GLLB-SC run on MoSSe [P-6m2], (0001)-plane biaxial strain: +2% finished: calculated energy band gap = 0.5 eV [experimental value: MoSSe (P3m1): band gap = 1.96 eV (film, 1 layer, 13 K, scanning tunnelling spectroscopy)]
PBE run on CoNiSiZn [F-43m], pressure: 6 GPa finished: calculated energy band gap = 0.0 eV
PBE0 run on N5Sc4Y [C2/m], (001)-plane biaxial strain: +2% finished: calculated energy band gap = 1.6 eV
r²SCAN+D3(BJ)-ATM run on zinc blende AsB finished: calculated energy band gap = 1.4 eV [experimental value: band gap = 1.83 eV (zincblende, single crystal, UV-Vis transmission)]
PBEsol run on ordered InAs0.25Sb0.75 [P-43m] finished: calculated energy band gap = 0.0 eV
HSE06 run on AsB2N [P-4m2], (110)-plane biaxial strain: +1% finished: calculated energy band gap = 0.9 eV
PBEsol run on ordered Sc0.6Al0.4N [I4/mmm] finished: calculated energy band gap = 0.2 eV
r2SCAN run on KLaSe6Zr2 [P4/mmm] finished: calculated energy band gap = 0.3 eV